First-principles data

Calculations on TaNiCo4 (F-43m) with optB88-vdW yield a calculated band gap of 0.00 eV.

With PBEsol+DMFT, we obtain for Mn2Co3Au3 (Pmmm) a calculated band gap of 0.00 eV.

Calculations on C7H4BrNS (P2_1) (under an applied pressure of 4.5 GPa) with LDA yield a calculated band gap of 2.13 eV.

Calculations on TaPt2Se3Te3 (P3m1) with HSE06 yield a calculated band gap of 0.00 eV.

Calculations on C2N2S (Pbca) with HSE06+D3(BJ) yield a calculated band gap of 4.93 eV.

Calculations on HgSc2Zr (P4/mmm) with HSE06 yield a calculated band gap of 0.00 eV.

With HSE06, we obtain for Ca4CoNi3Ga8 (Cm) a calculated band gap of 0.00 eV.

Calculations on Ag3PS4 (I-42m) with evGW@r2SCAN yield a calculated band gap of 2.41 eV. In the lab, Ag3PS4 (Pmn21) shows an optical gap of 2.43 eV (at room temperature, by diffuse reflectance).

Calculations on AlGaTe2 (P4/nmm) (under biaxial strain of -0.5% in the (001) plane) with HSE06 yield a calculated band gap of 0.00 eV.

With r2SCANh, we obtain for C4H9NO2Se (P-1) (lattice fixed to that of C4H9NO2S) a calculated band gap of 4.96 eV.

With HSEsol+SOC, we obtain for NaRhS2 (R3m) a calculated band gap of 1.95 eV.

Calculations on Hf2FeSi (Pmmn) with r²SCAN yield a calculated band gap of 0.00 eV.

With mBJ, we obtain for Ba4Al6O12S (I-43m) a calculated band gap of 5.63 eV.

With r²SCAN, we obtain for Eu2Pt (Fm-3m) a calculated band gap of 0.00 eV.

With HSE06, we obtain for orthorhombic WO3 (Pbcn) (under an applied pressure of 12 GPa) a calculated band gap of 3.03 eV. In experiments on WO3 (phase not stated) at ambient pressure, the band gap is 2.7 eV (indirect, approximate).

With OFR2, we obtain for Eu2O2S (P-3m1) a calculated band gap of 0.00 eV.

With PBE0, we obtain for ZnCd2Sn3O6 (P4mm) (under an applied pressure of 4 GPa) a calculated band gap of 1.73 eV.

With GGA-PBEsol, we obtain for Sc8AlInBi2N4 (Imm2) a calculated band gap of 0.00 eV.

Calculations on CrCo2Te4 (C2/m) (lattice fixed to that of CrRh2Te4) with PBEsol+DMFT yield a calculated band gap of 0.00 eV.

Calculations on C4H6I2N2Zn (Cmcm) (at 4 GPa) with RS-DDH yield a calculated band gap of 5.76 eV.

Calculations on TaS2 (R-3m) (ε_[11-20] = -3%, uniaxial) with HSE03 yield a calculated band gap of 0.00 eV.

With GGA-PBEsol, we obtain for Lu2Al3P3S3 (Pmm2) a calculated band gap of 1.58 eV.

With HSE06, we obtain for In2Al2BP5 (Cm) (-2.4% biaxial strain in the (010) plane) a calculated band gap of 1.35 eV.

With HSE06, we obtain for MnS (P4_2/mnm) (lattice fixed to that of CdS) a calculated band gap of 2.15 eV.

Calculations on CdMn3Se2Te2 (R3m) (under an applied pressure of 2 GPa) with r²SCAN (remark: not the ground state) yield a calculated band gap of 0.37 eV.

With DSH, we obtain for YLuH2O2S2 (Pm) (under biaxial strain of +2.4% in the (001) plane) a calculated band gap of 4.57 eV.

Calculations on POI3 (Pmn21) with r2SCAN+D3(BJ) yield a calculated band gap of 2.27 eV.

With r2SCAN-L, we obtain for Si3GeO8 (Immm) a calculated band gap of 4.31 eV.

Calculations on WNi4 (I4/m) (+1.5% biaxial strain in the (110) plane) with OFR2 yield a calculated band gap of 0.00 eV.

Calculations on CuAlS2 (P1) with LDA yield a calculated band gap of 0.96 eV. As measured, CuAlS2 (chalcopyrite, I-42d) has a band gap of 3.49 eV.

With OFR2, we obtain for Al2Ru (P4/mmm) a calculated band gap of 0.00 eV. When Al2Ru (Fddd) is measured, the band gap is 0.3 eV (polycrystal, 95% dense, Arrhenius fit of resistivity above 500 K).

Calculations on KInP2S7 (C2) (under an applied pressure of 1 GPa) with r²SCAN yield a calculated band gap of 2.52 eV.